Simulation summary

SiGe2N4(010) slab (P21/m), t_film = 7.6 Å; DFT-PBEsol; electron affinity: 4.90 eV
AlInGaAs3 (P1); PBEsol+D3(BJ); mean electron effective mass: 0.05 electron masses
CuPt-ordered InGaP2 (R3m), (11-20) surface, 8.0 Å film; HSE06@PBE; ionization potential: 5.70 eV
alpha-SnSe (Pnma), sheet, 4 layers; r²SCAN+rVV10; electron affinity: 3.65 eV [experiment: SnSe (orthorhombic (GeS-type, Pnma)): electron affinity 4.03 eV ((100) face, photoemission plus optical absorption)]
GaS (R-3m), nanosheet, 3-layer stack; PBE+D3(BJ); electron affinity: 4.00 eV
GaAlPAs(11-20) slab (P3m1), t_film = 9.8 Å; HSE06@PBE; computed smallest direct gap: 2.153 eV
CsKSiF6(110) slab (F-43m), t_film = 6.1 Å; DFT (LDA); computed band gap: 7.11 eV
B1 ZnO; DFT-PBEsol; bulk modulus: 187 GPa [experiment: bulk modulus 194 GPa (powder, 300 K, high-pressure X-ray diffraction)]
InSb(010) slab (Pmmn), t_film = 14.6 Å; MACE-MPA-0 (machine-learned potential); surface energy: 0.27 J/m²
InGaPAs(11-20) slab (R3m), t_film = 6.1 Å; DFT-HSE06; ionization potential: 5.45 eV
alpha-SnS(010) slab, t_film = 6.0 Å; DFT (LDA) (remark: doubtful); surface energy: 0.63 J/m²
wolframite InTaO4 (P2/c), neutral In vacancy, 24-atom cell; DFT-PBEsol; mean outward shift of the defect site's first shell of neighbours: 0.065 Å; largest shift of a host atom: 0.332 Å
ordered Ta0.5Nb0.5W(001) slab (C2/c), t_film = 9.2 Å; DFT-PBE; computed band gap: 0.00 eV
Ba2Zr6BCl17 (I4/m), S(Cl) (site 4 of 4), 1/17 substitution; DFT-PBEsol; lattice constant a: 11.55 Å; lattice constant c: 9.742 Å; mean distance from the doped site to its 2 nearest neighbours: 2.461 Å; change in volume per atom: -0.311 %
Nb5Si3 (P63/mcm), neutral Nb interstitial, 32-atom cell; DFT-PBE; density of states within about 0.4 eV of the Fermi level: 0.599 states/eV per atom
PtPdSi2 (P21/m), Ge substituting for Si (site 1 of 2), 25% Ge; DFT-PBEsol; density of states within about 0.4 eV of the Fermi level: 0.257 states/eV per atom
Fe(110) slab (Fm-3m), t_film = 8.4 Å; revPBE (remark: doubtful); work function: 4.30 eV [experiment: Fe (phase not stated): work function 4.5 eV (single crystal, (110) face, stepped surface)]
MnP-type PdSn(010) slab, t_film = 3.9 Å; DFT-PBE (remark: doubtful: it includes the strain energy of another functional's geometry); surface energy: 0.89 J/m²
AlBNP(11-20) slab (P3m1), t_film = 6.3 Å; DFT-r2SCAN; surface energy: 1.39 J/m²
Pt2Mo-type VNi2 (Immm), (001) surface, 15.0 Å film; DFT-r2SCAN; density of states within about 0.2 eV of the Fermi level: 1.052 states/eV per atom
LaH2, (111) surface slab, ca. 10 Å thick; DFT-PBEsol; density of states within about 0.2 eV of the Fermi level: 0.220 states/eV per atom
SnPtS2Se2 (Pm), P(Se) (next to 2 Pt and 1 Sn), 1/8 substitution; PBE+D3(BJ); lattice constant a: 5.147 Å; lattice constant b: 3.743 Å; lattice constant c: 6.427 Å; mean distance from the doped site to its 3 nearest neighbours: 2.455 Å; change in volume per atom: -3.314 %
HfZrVN3 (P3m1), Ti(Zr), 1/4 substitution; DFT-PBEsol (remark: doubtful); change in volume per atom: -1.486 %
alpha-quartz-type BeF2(0001) slab, t_film = 8.8 Å; DFT (LDA); computed band gap: 6.65 eV